According to SevenNet-l3i5 (machine-learned potential), HfSi3C2Ge2 (Pm) (remark: without LO-TO splitting) has an ω_max(Γ) of 804 cm-1.
At the optB88-vdW level, hexagonal Ga₂Ca (P6₃/mmc, No. 194) (remark: doubtful: the pseudopotential, basis or grid may have caused an error; without LO-TO splitting) shows an ω_max(Γ) of 245 cm-1.
According to DFT-PBE, zinc-blende GaAs (F-43m) (+3% uniaxial strain along [110]) (remark: without LO-TO splitting) has an ω_max(Γ) of 255 cm-1. As measured, unstrained GaAs (F-43m) has a highest zone-centre phonon of 269.1 cm⁻¹ (polycrystal, 295 K, micro-Raman).
According to PET-OMat-S (machine-learned potential), MnFePd6 (Fm-3m) (remark: without LO-TO splitting) has an ω_max(Γ) of 237 cm-1.
According to DFT-PBE, orthorhombic ordered Ge₀.₂₅Si₀.₇₅O₂ (Cmmm, No. 65) (+3% (010) biaxial strain, out-of-plane dimension fixed) (remark: without LO-TO splitting) has an ω_max(Γ) of 827 cm-1.
At the DFT-PBE level, BeLa2Sb2Te (P-6m2) (remark: without LO-TO splitting) shows an ω_max(Γ) of 727 cm-1.
According to DFT-PBE, hexagonal WN₂ (P6₃/mmc, No. 194) (-2.4% strain applied along the [0001] axis) (remark: without LO-TO splitting) has an ω_max(Γ) of 1180 cm-1.
According to EAM (force field), L10 AuAg (P4/mmm) (+3% uniaxial strain along [100]) (remark: without LO-TO splitting) has an ω_max(Γ) of 157 cm-1.
At the DFT-PBE level, orthorhombic ordered Mo₀.₅W₀.₅ (Cmmm, No. 65) (remark: without LO-TO splitting) shows an ω_max(Γ) of 242 cm-1.
According to DFT-r2SCAN, ε-FeSi (P213) (+1.6% biaxial strain in the (001) plane, other dimensions held) (remark: without LO-TO splitting) has an ω_max(Γ) of 468 cm-1. When unstrained FeSi (cubic B20, P213) is measured, the highest zone-centre phonon is 436 cm⁻¹ (Raman scattering).
At the DFT-r2SCAN level, tetragonal ZnNa₂ (I4/mcm, No. 140) (remark: doubtful: it relaxed to a cell whose proportions differ from the given one's by over 8%; without LO-TO splitting) shows an ω_max(Γ) of 227 cm-1.
At the DFT-PBEsol level, trigonal Al₅GaP₃As₃ (P3m1, No. 156) ((0001) plane strained biaxially by -2%) (remark: without LO-TO splitting) shows an ω_max(Γ) of 464 cm-1.
According to DFT (LDA), CuAu-ordered GaSb₀.₅As₀.₅ ((110) plane strained biaxially by +1.6%) (remark: without LO-TO splitting) has an ω_max(Γ) of 245 cm-1.
According to DFT-PBEsol, Cs2SiF6 (Fm-3m) (remark: without LO-TO splitting) has an ω_max(Γ) of 703 cm-1. Experimentally, it has a highest zone-centre phonon of 723 cm⁻¹ (powder, infrared absorption in Nujol mull).
According to PBEsol+D3(BJ)+U, tetragonal ordered Zn₀.₅Cd₀.₅Te (P4̄m2, No. 115) ((001) plane strained biaxially by +1.2%) (remark: without LO-TO splitting) has an ω_max(Γ) of 182 cm-1.
According to DFT-PBEsol, orthorhombic TiSiO₄ (Cmmm, No. 65) (remark: without LO-TO splitting) has an ω_max(Γ) of 849 cm-1.
At the rigid-ion Morse (force field) level, tetragonal ordered Zr₀.₅Ti₀.₅O₂ (I4̄m2, No. 119) (+0.5% strain applied along the [110] axis) (remark: without LO-TO splitting) shows an ω_max(Γ) of 935 cm-1. Experimentally, unstrained Zr0.5Ti0.5O2 (zirconium titanate, Zr/Ti disordered, Pbcn) has a highest zone-centre phonon of 790 cm⁻¹ (powder, Raman spectroscopy).
According to PET-OMat-S (machine-learned potential), orthorhombic CoRu (Cmmm, No. 65) (remark: without LO-TO splitting) has an ω_max(Γ) of 247 cm-1.
At the PET-OMAD-S (machine-learned potential) level, Ca3SrS (Pm-3m) (remark: without LO-TO splitting) shows an ω_max(Γ) of 226 cm-1.
At the DFT-PBEsol level, Zr2SiN3 (P-3m1) (remark: without LO-TO splitting) shows an ω_max(Γ) of 657 cm-1.
According to MACE-MPA-0 (machine-learned potential), Cd3MgZn2O6 (P31m) (-1% uniaxial strain along [11-20]) (remark: without LO-TO splitting) has an ω_max(Γ) of 526 cm-1.
At the PET-MAD-S 1.6 (machine-learned potential) level, monoclinic TaNb₂TiC₄ (P2/m, No. 10) (+1.2% strain applied along the [010] axis) (remark: without LO-TO splitting) shows an ω_max(Γ) of 656 cm-1.
According to DFT-PBE, cubic SnCuAg₂ (Fm3̄m, No. 225) (remark: without LO-TO splitting) has an ω_max(Γ) of 133 cm-1.
According to DFT-PBE, AlN (+1.5% (0001) biaxial strain, out-of-plane dimension fixed) (remark: without LO-TO splitting) has an ω_max(Γ) of 689 cm-1. Experimentally, AlN (F-43m) has a highest zone-centre phonon of 646 cm⁻¹ (film, infrared spectroscopic ellipsometry).
According to DFT (LDA), rhombohedral ordered Hg₀.₅Zn₀.₅Se (R3m, No. 160) (remark: without LO-TO splitting) has an ω_max(Γ) of 217 cm-1.
At the MACE-MPA-0 (machine-learned potential) level, monoclinic TaY₂NO₈ (Cm, No. 8) (remark: without LO-TO splitting) shows an ω_max(Γ) of 1582 cm-1.
According to PET-OMAD-S (machine-learned potential), rhombohedral InHg (R3̄m, No. 166) (remark: without LO-TO splitting) has an ω_max(Γ) of 134 cm-1.
At the GFN1-xTB (tight binding) level, Sn3Ge (P-4m2) (-0.8% biaxial strain in the (001) plane) (remark: without LO-TO splitting) shows an ω_max(Γ) of 222 cm-1.
At the DFT-PBEsol level, monoclinic Li₂CO₃ (C2/m, No. 12) (remark: without LO-TO splitting) shows an ω_max(Γ) of 1469 cm-1. Measurements on Li2CO3 (C2/c) find a highest zone-centre phonon of 1468 cm⁻¹ (powder, ATR infrared spectroscopy).
At the PBE+D3(BJ) level, CdI2-type HfS₂ ((0001) plane strained biaxially by +0.5%) (remark: without LO-TO splitting) shows an ω_max(Γ) of 331 cm-1. As measured, unstrained HfS2 (P-3m1) has a highest zone-centre phonon of 338 cm⁻¹ (Raman at room temperature).
According to DFT-PBEsol, tetragonal Zr₃Sr₂BaO₉ (P4/mmm, No. 123) (remark: without LO-TO splitting) has an ω_max(Γ) of 785 cm-1.
At the BKS (force field) level, alpha-quartz SiO2 (P3221) (+1% biaxial strain in the (0001) plane) (remark: without LO-TO splitting) shows an ω_max(Γ) of 1227 cm-1. Measurements on unstrained SiO2 (P3221) find a highest zone-centre phonon of 1157 cm⁻¹ (1.5 K, infrared reflectivity fit).